Computed values

Crystal; Space group; Case; Theory; Calculated electronic band gap [eV]; experiment
Ca2RhH5; P4/nmm; -; r2SCAN meta-GGA; 0.78; -
SnP2Se6; C2, no. 5; -; GW (G0W0 from r2SCAN); 1.44; -
KMnCrTe2; P42/mmc, no. 131; -; HSE06 hybrid DFT; 1.51; -
LiBeSbF6; P21, no. 4; -; HSE06 hybrid DFT; 6.62; -
Ba4Mg2Fe2O11; Amm2, no. 38; -; HSE06 hybrid DFT; 1.05; -
Nb2Br7F3; C2, no. 5; start: r²SCAN; GW (G0W0 from r2SCAN); 3.74; -
Rb2Pb2TeSe2; C2/c, no. 15; -; HSE06 hybrid DFT; 1.72; -
RbKTe3; Pmmn, no. 59; -; HSE06 hybrid DFT; 1.25; -
NaAuF2; R-3m, no. 166; -; HSE06 hybrid DFT; 3.13; -
LiZrPdAl; F-43m, no. 216; -; r2SCAN+rVV10; 0.92; -
alpha-CsPbI3; Pm-3m, no. 221; -; an optimally tuned hybrid with spin-orbit coupling; 0.94; -
CuAlP2Se6; R3, no. 146; -; HSE06 hybrid DFT; 2.37; -
Pb2CdF6; P-3m1, no. 164; -; PBE0; 5.76; -
SrNi5Ge2Si; Cmcm, no. 63; -; r2SCAN meta-GGA; 0.00; -
Sc6Mg2H11; R3m, no. 160; non-spin-polarized; r2SCAN meta-GGA; 0.00; -
La3AlC; Pm-3m; -; r2SCAN meta-GGA; 0.00; -
Cs2InBi; R3, no. 146; -; HSE06 hybrid DFT; 0.38; -
K3NaF4; Pm-3m, no. 221; -; HSE06 hybrid DFT; 7.74; -
KInTe2; I4/mcm, no. 140; -; r2SCAN meta-GGA; 1.35; -
Ca2SiS4; Fd-3m, no. 227; -; r2SCANh; 1.74; -
Ba2NCl; R-3m, no. 166; -; HSE06 hybrid DFT; 1.94; -
RbCaCl3; R-3c; -; an optimally tuned hybrid with spin-orbit coupling; 9.02; -
In2SbAs; Pmc21, no. 26; -; HSE06+D3; 0.41; InAs0.50Sb0.50 (alloy, zinc blende, F-43m): band gap 0.11 eV (film, 5 K, magneto-infrared transmission)
BaFeTeO6; C2/c, no. 15; -; r2SCAN+U; 0.28; -
Tl4Cr8O25; P1, no. 1; -; r2SCAN+U; 1.03; -
SrCaRhH5; Imm2; -; DD-r2SCANH with spin-orbit coupling; 1.60; -
delafossite CuFeO2; R-3m; -; DFT (PBE); 0.22; band gap 1.5 eV (p-type)
LuZnSi; P63/mmc; -; r2SCAN meta-GGA; 0.00; -
LuAgSe2; P212121, no. 19; -; HSE06 hybrid DFT; 2.04; -
ScF3; P6/mmm, no. 191; -; PBE0; 9.59; -
Zn(NO3)2; R-3; -; HSE06 hybrid DFT; 4.34; -
Zr2Fe3Pt; R-3m, no. 166; -; DFT (PBE); 0.00; -